{"formula": "GeSi38BC39As", "sg": "P1", "xc": "HSE", "calculated band gap [eV]": 2.96}
{"formula": "AcTaO4", "sg": "Cmc2_1", "xc": "DD-r²SCANH with spin-orbit coupling", "calculated band gap [eV]": 5.51}
{"formula": "PdHfF8", "sg": "C2/m", "xc": "HSE", "calculated band gap [eV]": 2.75}
{"formula": "PtTi2O6", "sg": "Pnma", "xc": "r²SCAN+U", "calculated band gap [eV]": 1.84}
{"formula": "NiPt2Te2", "sg": "R-3m", "xc": "r²SCAN", "calculated band gap [eV]": 0.00}
{"formula": "Mo2AlB2", "sg": "Pmmn", "xc": "r²SCAN", "calculated band gap [eV]": 0.00}
{"formula": "Li2CdGeSe2S2", "sg": "Pmn21", "xc": "HSE06+D3", "calculated band gap [eV]": 3.15}
{"formula": "GeSiS3", "sg": "P2_1/c", "xc": "DD-r²SCANH with spin-orbit coupling", "calculated band gap [eV]": 3.52}
{"formula": "Ba10As2Se7", "sg": "P2_1/c", "xc": "HSE", "calculated band gap [eV]": 1.51}
{"formula": "NaMgSb", "sg": "P4/nmm", "xc": "G0W0 with spin-orbit coupling", "calculated band gap [eV]": 1.89}
{"formula": "Rb2Cu3O4", "sg": "C2/m", "xc": "r²SCAN+U+rVV10", "calculated band gap [eV]": 0.25}
{"formula": "Mg2Ga3S6", "sg": "P1", "xc": "an optimally tuned hybrid with spin-orbit coupling", "calculated band gap [eV]": 4.56}
{"formula": "Cd2Ni(BF4)2F6", "sg": "P-3", "xc": "HSE", "calculated band gap [eV]": 4.12}
{"formula": "Rb2SrTaO3F3", "sg": "R3m", "xc": "DD-RSH-CAM with spin-orbit coupling", "calculated band gap [eV]": 8.77}
{"formula": "MnIn14GeTe8Se16", "sg": "Cm", "xc": "HSE", "calculated band gap [eV]": 1.83}
{"formula": "Ba2HfZrO6", "sg": "Fm-3m", "xc": "G0W0 with spin-orbit coupling", "calculated band gap [eV]": 5.38}
{"formula": "BiAlO4", "sg": "I41md", "xc": "HSE", "calculated band gap [eV]": 1.32}
{"formula": "SrCaYAgHg2O6", "sg": "P21/m", "xc": "an optimally tuned hybrid with spin-orbit coupling", "calculated band gap [eV]": 3.65}
{"formula": "Ba7Ca16GeBr48", "sg": "P31m", "xc": "r²SCAN0", "calculated band gap [eV]": 5.72}
{"formula": "Cs2In6Ge3Te14", "sg": "P-3m1", "xc": "HSE", "calculated band gap [eV]": 1.15}
{"formula": "silicon ditelluride (SiTe2)", "sg": "Ibam", "xc": "HSE", "calculated band gap [eV]": 0.77}
{"formula": "scheelite lutetium orthovanadate", "xc": "DD-r²SCANH with spin-orbit coupling", "calculated band gap [eV]": 4.81, "experimental value": "LuVO4 (I41/amd): band gap = 3.87 eV (luminescence excitation spectra)"}
{"formula": "Ca3NF3", "sg": "Pm-3m", "xc": "DD-r²SCANH", "calculated band gap [eV]": 4.76}
{"formula": "MgIn2S4", "sg": "Pnma", "xc": "r²SCAN", "calculated band gap [eV]": 1.41}